Formula & Symmetry & System & lab value & Theory & Remark & Result \\
\hline
Al4P3As & P3m1 & (11-20) surface, 5.8 Å film & - & DFT-r2SCAN & - & valence band maximum below the vacuum level 5.91 eV \\
GeIn₂Te(110) surface & I4̄2d & 4.5 Å thick layer & - & DFT-r2SCAN & - & electron affinity 3.68 eV \\
chalcopyrite zinc silicon diarsenide & - & Hf substitutional on Zn, dopant: Hf, 25% & - & r2SCAN+rVV10 & doubtful: the moment doesn't fit the electron count, so bands are partly filled on this k-mesh & net μ_spin per cell 1.458 Bohr magnetons; largest local magnetic moment (spin contribution) 0.566 Bohr magnetons \\
orthorhombic stannous sulfide & Pnma & - & band gap 1.05 eV (alpha-SnS, orthorhombic Pnma) & r2SCAN+rVV10 & - & calculated widest band gap in the vicinity of the Fermi level 0.996 eV; calculated ε(lowest unoccupied) − ε(highest occupied) 0.996 eV \\
IrPt3 & P4/nmm & (100) surface, 8.2 Å film & - & DFT-HSE06 & - & average DOS within approximately ±0.2 eV of the Fermi level 1.118 states/eV per atom \\
AsH₂InO₅ & P1̄ & Pb substitutional on In, 1/4 substitution & - & DFT-PBEsol & - & calculated widest band gap in the vicinity of the Fermi level 1.502 eV; calculated ε(lowest unoccupied) − ε(highest occupied) 0.000 eV \\
Al₄GaY₅(110) surface & P4/mmm & 5.0 Å thick layer & - & r2SCAN+SOC & - & work function 3.09 eV \\
BaGaIrO₆(112̄0) surface & P312 & 7.8 Å thick layer & - & DFT (LDA) & - & electron affinity 5.77 eV \\
CN & Pnnm & Be substitutional on N, 1/16 substitution & - & DFT-r2SCAN & - & substitutional energy 2.41 eV \\
InMgPt & - & (110) slab, around 11 Å in thickness & - & WC & - & average DOS within approximately ±0.2 eV of the Fermi level 0.487 states/eV per atom \\
BiLaO₂Se(010) surface & P2₁/m & 6.1 Å thick layer & - & DFT-HSE06 & - & valence band maximum below the vacuum level 4.83 eV \\
WAs2 & C2/m & Mn substituting for W, 1 in 12 & - & DFT-r2SCAN & - & average DOS within approximately ±0.4 eV of the Fermi level 0.388 states/eV per atom; spin polarization near E_F 1.80 %; net μ_spin per cell 3.557 Bohr magnetons; largest local magnetic moment (spin contribution) 3.564 Bohr magnetons \\
AlNaSe₂ & I4̄2d & - & - & DFT-r2SCAN & - & elastic stiffness constant C33 28.08 GPa; elastic stiffness constant C44 20.32 GPa; frequency of the highest optical mode at Γ in the computed cell 381.1 cm-1; Hill-averaged Poisson ratio 0.350; polycrystalline longitudinal elastic wave velocity v_l 3.773 km/s; transverse elastic wave velocity in the polycrystal 1.814 km/s \\
Hf₆MnZn₅(001) surface & Immm & 13.7 Å thick layer & - & r2SCAN+rVV10 & - & calculated electronic band gap 0.00 eV \\
TiNbV & P4/nmm & (110) surface, 4.5 Å film & - & DFT-r2SCAN & - & work function 4.40 eV \\
Ca4La2As3O2 & I4/mmm & neutral H interstitial, 44-atom cell, from the pure elements & - & DFT-HSE06 & doubtful: it includes the strain energy of another functional's geometry & E_form -0.73 eV \\